Zr5Sb4 (I4/m) by r2SCAN meta-GGA -> volume per atom 27 Å3/atom
In3Zr7N2 (Cmmm, no. 65) by DFT (PBEsol) -> volume per atom 18 Å3/atom
In2Co (Fddd, no. 70) by DFT (PBEsol) -> volume per atom 18 Å3/atom [measured: volume 18.46 Å³/atom (diffraction)]
La4Ir2Br (R-3m) by r²SCAN+rVV10 -> volume per atom 32 Å3/atom
In16AgTi47 (Cm, no. 8) by r2SCAN meta-GGA -> volume per atom 18 Å3/atom
Y3SbO6 (R-3, no. 148) by HSEsol -> volume per atom 15 Å3/atom
Pt4Cu3Si (I4/mmm) by r2SCAN meta-GGA -> volume per atom 13 Å3/atom
AlCuLi2O4 (P2/m, no. 10) by r2SCAN meta-GGA -> volume per atom 8 Å3/atom
Sc32MgSr15O64 (Fmm2, no. 42) by r2SCAN meta-GGA -> volume per atom 12 Å3/atom
TlKGeTe5 (I4/mcm, no. 140) by r²SCAN+rVV10 -> volume per atom 33 Å3/atom
Ir3Si2 (P-6m2, no. 187) by r2SCAN meta-GGA -> volume per atom 15 Å3/atom
Hf4Ca23GeO32 (Cm, no. 8) by r²SCAN0 -> volume per atom 14 Å3/atom
SnCaN2 (Pna21, no. 33) by HSE06 hybrid DFT -> volume per atom 16 Å3/atom
CaThV2O8 (I-4m2) by r²SCAN+U -> volume per atom 14 Å3/atom
Al4PtLa (Cmcm, no. 63) by r²SCAN+rVV10 -> volume per atom 19 Å3/atom
Pb2Cs2Se3 (C2/c, no. 15) by r²SCAN+rVV10 -> volume per atom 36 Å3/atom
PbNiO3 (R3c) by r2SCAN meta-GGA -> volume per atom 12 Å3/atom
Hg7Pd2Cs3 (I4/mmm, no. 139) by r2SCAN meta-GGA -> volume per atom 36 Å3/atom
Si2Se (Cmcm, no. 63) by r²SCANh -> volume per atom 24 Å3/atom
UK2OS3 (Immm, no. 71) by r2SCAN meta-GGA -> volume per atom 26 Å3/atom
diamond cubic tin by r²SCAN+rVV10 -> volume per atom 35 Å3/atom [measured: volume 34.19 Å³/atom (diffraction)]
InCu2BSe4 (I-4, no. 82) by r2SCAN meta-GGA -> volume per atom 21 Å3/atom
NdCsS2 (P63/mmc, no. 194) by r²SCAN+rVV10 -> volume per atom 31 Å3/atom
Mn2B3 (Cmcm, no. 63) by r²SCAN+rVV10 -> volume per atom 8 Å3/atom
Zr3Pr2O8Cl2 (Pbcn, no. 60) by r2SCAN meta-GGA -> volume per atom 16 Å3/atom
Mo2SbS2 (C2/m) by r2SCAN meta-GGA -> volume per atom 21 Å3/atom [measured: Mo2SbS2 (P21/m): volume 18.68 Å³/atom (diffraction)]
BeHg3Te4 (I-42m, no. 121) by r2SCAN meta-GGA -> volume per atom 32 Å3/atom
Zr5Mg2O12 (P1, no. 1) by r2SCAN meta-GGA -> volume per atom 12 Å3/atom
HgTe (P3221) by r2SCAN meta-GGA -> volume per atom 33 Å3/atom [measured: HgTe (F-43m): volume 33.70 Å³/atom (diffraction)]
RhNiLa2 (Amm2, no. 38) by r2SCAN meta-GGA -> volume per atom 23 Å3/atom
Ti3Ta2MoB4 (P2/m) by r2SCAN meta-GGA -> volume per atom 12 Å3/atom
As4S3 (tetraarsenic trisulfide) (R-3m, no. 166) by r²SCAN+D4 -> volume per atom 22 Å3/atom [measured: As4S3 (Pnma): volume 26.08 Å³/atom (diffraction)]